Computed values

crystal & space group & system & measured & functional & volume [A^3/atom] \\
\hline
rhombohedral Sr₂RaTeO₆ & R3 & - & - & r²SCAN & 15.8 \\
triclinic Pb₂GeSiO₆ & P1̄ & - & - & r²SCAN & 14.5 \\
monoclinic Al₂Au₂U & C2/m & - & - & r²SCAN & 21.4 \\
orthorhombic Ga₂IrY & Cmcm & - & - & GGA-PBE & 18.6 \\
orthorhombic MgTl₂O₄ & Imma & - & - & r²SCAN & 13.7 \\
tetragonal Cd₄MgTeSe₄ & I4̄m2 & - & - & r²SCAN & 29.5 \\
cubic IrSrBa₂O₆ & Fm3̄m & - & IrSrBa2O6 (R-3m): volume 15.63 Å³/atom (298 K, diffraction) & r²SCAN & 15.7 \\
monoclinic Cd₂AsCl₂ & P2₁/c & - & volume 25.63 Å³/atom (diffraction) & r²SCAN & 26.1 \\
SrBiO2Br & C2/m & - & SrBiO2Br (Cmcm): volume 20.88 Å³/atom (diffraction) & GGA-PBE & 22.1 \\
cubic Co₇O₈ & Fm3̄m & - & - & r2SCAN+U & 9.9 \\
CaB2C6 & Fmm2 & - & - & LDA & 11.0 \\
tetragonal ThSr₂Te₄ & I4̄2d & - & - & r2SCAN+rVV10 & 32.9 \\
monoclinic LuCsSiS₄ & P2₁/c & - & - & HSEsol & 25.7 \\
HfIr3Si2 & P-3m1 & - & - & r²SCAN & 14.9 \\
hexagonal U₅CS₃ & P6₃/mcm & - & - & r²SCAN & 19.4 \\
tetragonal Y₃SbO₄ & P4/mmm & - & - & GGA-PBE & 18.7 \\
LaAu2In & Cmcm & - & - & GGA-PBE & 24.2 \\
BaTlPb2 & P4/mmm & - & - & r²SCAN & 33.3 \\
monoclinic BiNaO₂ & C2/c & - & volume 15.60 Å³/atom (diffraction) & GGA-PBE & 16.1 \\
orthorhombic NpCaF₆ & Pmn2₁ & - & - & r²SCAN & 12.7 \\
orthorhombic ThCaCs₂O₄ & Pnnm & - & - & r²SCAN & 19.9 \\
orthorhombic Al₃GaNb₂Zr₃ & Cmcm & - & - & r²SCAN & 18.4 \\
Rb5Ni2Pd3F15 & P4/mmm & - & - & r2SCAN+U & 15.0 \\
orthorhombic BiSbS₃ & Pnma & - & - & r2SCAN+D3 & 24.7 \\
orthorhombic CrVB₃ & Cmcm & - & - & r²SCAN & 8.0 \\
orthorhombic W₄TaC₄N & Amm2 & - & - & r²SCAN & 10.5 \\
tetragonal BiBa₂O & I4/mcm & - & - & GGA-PBE & 34.0 \\
triclinic Cr₂MnO₅ & P1̄ & - & - & PBE+U & 10.4 \\
tetragonal PaSbTe & I4/mmm & spin-unpolarized & - & r2SCAN+rVV10 & 27.6 \\
monoclinic Pt₄PdLi₄O₁₂ & C2/c & - & - & r²SCAN & 11.2 \\
cubic Al₂EuCeO₆ & Fm3̄m & - & - & GGA-PBE & 10.7 \\
orthorhombic InNaK₂As₂ & Ibam & - & volume 29.26 Å³/atom (diffraction) & r2SCAN+rVV10 & 28.7 \\